DFT results

Within LDA, Sr2Bi2Se5 (space group P-3m1) is found to have a formation energy of -1.12 eV per atom.
Within PW91, Na2PO8Cl (space group P3) (remark: doubtful: it includes the strain energy of another functional's geometry) is found to have a formation energy of -0.96 eV per atom.
TiSnO2Se (space group Pmm2, #25) was studied in r2SCAN (remark: doubtful: it relaxed to a cell whose proportions differ from the given one's by over 8%), where its formation energy equals -1.75 eV per atom.
InBiNF (space group P3m1) was studied in PBE+D3(BJ), where its formation energy equals -0.70 eV per atom.
PtSnNbS6 (space group Cm, #8) was studied in PBE+D3(BJ), where its formation energy equals -0.63 eV per atom.
Within r2SCAN, CuAg2Mo2 (space group I4mm, #107) (remark: doubtful: it includes the strain energy of another functional's geometry) is found to have a formation energy of 0.44 eV per atom.
Experiment gives HfO2 (P21/c) a formation enthalpy of -1145 kJ/mol (298 K, Barin thermochemical tables). Within MACE-MPA-0 (machine-learned potential), rutile hafnia (space group P42/mnm, #136) is found to have a formation energy of -3.71 eV per atom.
AgAu3Pd (space group P3m1, #156) was studied in PET-OMat-S (machine-learned potential), where its formation energy equals 0.09 eV per atom.
Within MACE-MPA-0 (machine-learned potential), PbSc2TiO6 (space group R32) is found to have a formation energy of -2.82 eV per atom.
Pd2CoSi6 (space group Immm, #71) was studied in PBEsol, where its formation energy equals -0.40 eV per atom.
Within r2SCAN, ordered MnGa0.6Al0.4 (space group C2/m, #12) (moments aligned ferromagnetically) (remark: doubtful: it includes the strain energy of another functional's geometry) is found to have a formation energy of -0.26 eV per atom.
In experiments on PtAl2 (Fm-3m), the formation enthalpy is -252 kJ/mol (quoted from the de Boer and Pretorius compilations). Within LDA, PtAl2 (space group I4/mcm, #140) is found to have a formation energy of -0.73 eV per atom.
sodium lanthanum titanate (space group P4/mmm, #123) was studied in r2SCAN (remark: doubtful), where its formation energy equals -3.38 eV per atom.
BaSrTi2O6 (space group P4/mmm) was studied in WC (remark: doubtful: it includes the strain energy of another functional's geometry), where its formation energy equals -3.37 eV per atom.
Within PW91, Pb2ZrSnO6 (space group Fm-3m) (remark: doubtful: it includes the strain energy of another functional's geometry) is found to have a formation energy of -1.96 eV per atom.
W2NbC3 (space group P63/mmc, #194) was studied in PET-OMat-S (machine-learned potential), where its formation energy equals -0.05 eV per atom.